Computed values

Formula	Space group	System	Functional	Remark	Result	measured
alpha-ferric oxide	R3̄c	-	vdW-DF-cx	-	formation enthalpy -1.4 eV atom⁻¹	formation enthalpy = -822.2 kJ/mol (trigonal, 293 K)
1T-hafnium ditelluride	P3̄m1	-	DFT-PBE	-	lattice parameter a 3.976 Å; lattice parameter c 7.220 Å	a = 3.949, c = 6.651 Å (octahedral coordination)
spinel sodium molybdate	-	structure from r2SCAN relaxation	RPA	-	E_coh 4.75 eV atom⁻¹	-
orthorhombic silicon phosphide	Cmc2₁	-	SCAN	-	lattice parameter a 3.514 Å; b 20.486 Å; lattice parameter c 14.297 Å	a = 3.526, b = 20.563, c = 13.666 Å (293 K, diffraction, on the paper's own axes)
calcium oxide (CaO)	-	structure from r2SCAN relaxation	DD-RSH-CAM	-	calculated band gap 7.1 eV	band gap = 7.0 eV
tremolite Ca₂Mg₅Si₈O₂₂(OH)₂	-	-	DFT-PBEsol	-	V/N 11 Å³/atom	volume = 11.04 Å³/atom (diffraction)
chalcopyrite zinc germanium phosphide	I4̄2d	structure from r2SCAN relaxation	QSGW with the vertex	-	calculated band gap 2.1 eV	band gap = 2.0 eV (single crystal, absorption edge and electroreflectance)
orthorhombic holmium orthoferrite	-	-	DFT-PBEsol	4f moments left out	Fe spin magnetic moment ms 3.42 μB	ordered moment = 4.6 μB (for Fe, 43 K)
B31 rhodium germanide	-	-	PET-OMat (a learned potential that was trained on PBE), at its own relaxed structure and not DFT's	-	formation enthalpy -0.5 eV atom⁻¹	formation enthalpy = -113.8 kJ/mol, or -0.5897 eV/atom (direct synthesis calorimetry)
S4 Ta1 Tl3	I4̄3m	r2SCAN+rVV10 optimized structure	G0W0 from HSE06	-	calculated smallest direct gap 3.79 eV	optical gap = 2.6 eV (optical transmittance edge)
rutile-type nickel fluoride	-	-	revPBE+D3	D3 may have made this false	formation enthalpy -1.6 eV atom⁻¹	formation enthalpy = -651.5 kJ/mol (298 K)
uranium tetraboride (UB₄)	P4/mbm	-	PET-OMATPES (a learned potential that was trained on r²SCAN), at its own relaxed structure and not DFT's	-	formation enthalpy -0.6 eV atom⁻¹	formation enthalpy = -245.6 kJ/mol, or -0.5091 eV/atom (tetragonal, 298 K)
antifluorite Mg2Ge	Fm-3m	-	AM05	-	bulk modulus B0 52 GPa	bulk modulus = 54.6 GPa (single crystal, from measured single-crystal elastic constants)
CsCl-type ScIr	-	-	RPBE	-	formation enthalpy -1.0 eV atom⁻¹	formation enthalpy = -180 kJ/mol, or -0.93 eV per atom (give or take 0.031, by direct synthesis calorimetry)
lacunar spinel AlV₄S₈	F4̄3m	-	OFR2	-	lattice parameter a 9.565 Å	a = 9.688 Å (single crystal, single-crystal X-ray diffraction)
Rb2CO3	P21/c	on the r2SCAN structure	RPA	-	formation enthalpy -1.9 eV atom⁻¹	formation enthalpy = -273.22 kcal/mol (298 K)
Ba3 Dy2 P4 S16	Pbcn	-	DFT-PBE	-	lattice parameter a 19.407 Å; b 10.427 Å; lattice parameter c 12.778 Å	a = 19.112, b = 10.265, c = 12.602 Å (293 K, diffraction, on the paper's own axes)
barium iridate (BaIrO₃)	Pm3̄m	-	DFT-PBEsol	-	V/N 13 Å³/atom	volume = 13.79 Å³/atom (diffraction)
tetragonal scheelite bismuth vanadate	-	-	LAK	-	formation enthalpy -2.2 eV atom⁻¹	-
awaruite (FeNi₃)	-	-	DFT-PBE	-	second-order elastic constant C33 277 GPa; second-order elastic constant C44 131 GPa; second-order elastic constant C66 131 GPa	C44 = 123 GPa (rectangular parallelepiped resonance)
α-PdSn₂	-	-	B3LYP	-	V/N 23 Å³/atom	volume = 21.37 Å³/atom (diffraction)
alpha-NaFeO2-type KBiSe₂	-	-	revTPSS	-	V/N 31 Å³/atom	volume = 30.22 Å³/atom (298 K, diffraction)
helvite (Be₃Mn₄Si₃O₁₂S)	-	-	r²SCANh	in its own antiferromagnetic order	net magnetic moment μ 0.0 μ_B/atom	-
hexagonal Laves phase GdRu₂	-	-	DFT-PBE	-	formation enthalpy -0.2 eV atom⁻¹	formation enthalpy = -65.1 kJ/mol (powder, direct synthesis calorimetry)
Pb1 Rh1	P6/mmm	-	BLYP	-	formation enthalpy -0.1 eV atom⁻¹	formation enthalpy = -33 kJ/mol, or -0.171 eV/atom (high-temperature direct synthesis calorimetry)
antifluorite potassium selenide	-	-	B3LYP	-	calculated band gap 3.3 eV	-
galena (lead sulfide)	-	-	HSE06+D3	-	second-order elastic constant C33 164 GPa; second-order elastic constant C44 20.7 GPa; second-order elastic constant C66 20.7 GPa	C44 = 25 GPa (single crystal)
low-temperature argyrodite Ag₈SnSe₆	-	-	r²SCAN+D3	it relaxed far from the starting structure	V/N 23 Å³/atom	volume = 22.80 Å³/atom (diffraction)
skutterudite rhodium triantimonide	-	-	SCAN	-	second-order elastic constant C33 201 GPa; second-order elastic constant C44 53.2 GPa; second-order elastic constant C66 53.2 GPa	-
Ce1 Ru2 Si2	I4/mmm	-	r²SCAN+D4	-	V/N 17 Å³/atom	volume = 17.15 Å³/atom (diffraction)
Mn2Al3Si3O11(OH)3	P21/m	-	MS2	-	calculated smallest direct gap 3.04 eV	-
LiBa4Ta3O12	P63mc	-	r²SCAN+D4	-	V/N 14 Å³/atom	volume = 13.91 Å³/atom (diffraction)